DFT results

- cadmium scandium indium chloride CdScInCl₆ (space group P312): hybrid DFT (HSE06) computed band gap 3.38 eV
- rubidium copper mercury chloride Rb₃Cu₂HgCl₉ (space group P3̄m1): hybrid DFT (HSE06) computed band gap 0.37 eV
- calcium copper gold germanide Ca₂Cu₄AuGe₃ (space group P4̄m2): DFT (r2SCAN) computed band gap 0.00 eV
- ordered TaW₀.₅Mo₁.₅ (space group Cmmm): DFT (r2SCAN) computed band gap 0.00 eV
- calcium scandium oxide CaSc₂O₄ (space group Pnma): hybrid DFT (HSE06) computed band gap 5.22 eV
- thallium strontium manganese chloride TlSrMnCl₅ (space group C2/c): hybrid DFT (HSE06) computed band gap 5.39 eV
- As1 In1 S3 (space group Cmc2₁): GW (G0W0 from r2SCAN) computed band gap 1.57 eV
- LaNb₂Al₄ intermetallic (space group I4/mmm): DFT (r2SCAN) computed band gap 0.00 eV
- Ge2 Se4 V1 (space group R3̄m): hybrid DFT (HSE06) computed band gap 0.00 eV
- Cl1 N1 Zn2 (space group I4̄2d): hybrid DFT (HSE06) computed band gap 3.17 eV; vs experiment: Cl1 N1 Zn2 (Pna21): band gap 3.21 eV
- strontium magnesium cadmium bromide SrMgCdBr₆ (space group P3̄1c): hybrid DFT (HSE06) computed band gap 4.69 eV
- Ce2 N2 Np1 Se2 (space group C2/m): hybrid DFT (HSE06) computed band gap 0.93 eV
- Ag3(PF6)F2 (space group C222): hybrid DFT (HSE06) computed band gap 3.24 eV
- manganese protactinium niobium oxide Mn₂PaNbO₈ (space group P1): hybrid DFT (HSE06) computed band gap 3.13 eV
- thallium thulium scandium selenide Tl₃TmSc₂Se₆ (space group C2/m): hybrid DFT (HSE06) (remark: 4f levels left out) computed band gap 1.20 eV
- cesium rubidium silver fluoride CsRbAgF₄ (space group Cmcm): hybrid DFT (HSE06) computed band gap 0.24 eV
- cesium manganese chloride Cs₄MnCl₆ (space group Cc): r2SCAN+U+rVV10 computed band gap 4.86 eV
- ordered Ge₀.₂₅Si₀.₇₅O₂ (space group P3₂21): GW (G0W0 from r2SCAN) computed band gap 8.85 eV
- calcium europium bromide Ca₃EuBr₈ (space group R3̄m): hybrid DFT (HSE06) computed band gap 3.04 eV
- LaCeHgO2 (space group I4mm): hybrid DFT (HSE06) computed band gap 0.00 eV
- Sr3Co2O7 (space group I4/mmm): hybrid DFT (HSE06) computed band gap 0.00 eV
- cesium magnesium fluoride Cs₂Mg₃F₈ (space group C2/m): hybrid DFT (HSE06) computed band gap 7.99 eV
- Br1 Cl5 Cs2 Mo1 (space group I4mm): r2SCAN+U+rVV10 computed band gap 1.20 eV
- zirconium iridium phosphide ZrIr₅P (space group P4/mmm): DFT (r2SCAN) computed band gap 0.00 eV